Q: What does LDA give for CoGePt3Si3 (space group Pm, no. 6)?
A: The density of states within about 0.2 eV of the Fermi level is 0.306 states/eV per atom.

Q: What does PBEsol give for BaCaO6Ti2 (space group P4/mmm, no. 123) (+3% biaxial strain in the (001) plane)?
A: The volume is 12.5 Å³/atom.

Q: What does LDA give for In4AsN3 (space group P-43m) (+1.5% uniaxial strain along [001])?
A: The energy relative to the unstrained cell is 0.874 meV/atom and the uniaxial stress, positive in tension is 1.114 GPa.

Task: estimate the r²SCAN result for a two-dimensional structure of AlTe.
Answer: mean in-plane Young's modulus of the sheet 24.86 N/m

Q: What does SevenNet-0 (machine-learned potential) give for CdCePd (space group P-62m, no. 189)?
A: The formation energy is -0.59 eV/atom.

Task: estimate the PET-OMat-S (machine-learned potential) result for Co2Ni2Pt (space group R3m, no. 160) (remark: without LO-TO splitting).
Answer: highest zone-center phonon frequency 275 cm-1

Experimentally, In5P3As2 (alloy, F-43m) has a band gap of 0.93 eV (film, 4 K, photoluminescence).
Q: What does PBEsol give for In5P3As2 (space group R3m) (at 3 GPa)?
A: The calculated smallest direct gap is 0.286 eV.

Task: estimate the PET-MAD-S 1.6 (machine-learned potential) result for CNSc2 (space group P4/mmm, no. 123).
Answer: formation energy -1.25 eV/atom

Task: estimate the LAK result for Hf2LaNaO6 (space group P4/mmm, no. 123) (remark: doubtful).
Answer: hole mass (harmonic mean over directions) 1.426 m_e

Task: estimate the HSE06 result for Mn2SeTe (space group P-6m2, no. 187).
Answer: largest spin moment on one atom 4.388 μB

Task: estimate the PBEsol result for PbSi5Sn2 (space group Cmm2, no. 35) (+2% biaxial strain in the (001) plane).
Answer: density of states within about 0.2 eV of the Fermi level 0.087 states/eV per atom, energy relative to the unstrained cell 6.055 meV/atom and mean in-plane stress, positive in tension 1.894 GPa

Q: What does HSE06@PBE give for KLiO6Ta2 (space group R3, no. 146) (+1.2% biaxial strain in the (0001) plane)?
A: The calculated smallest direct gap is 4.452 eV.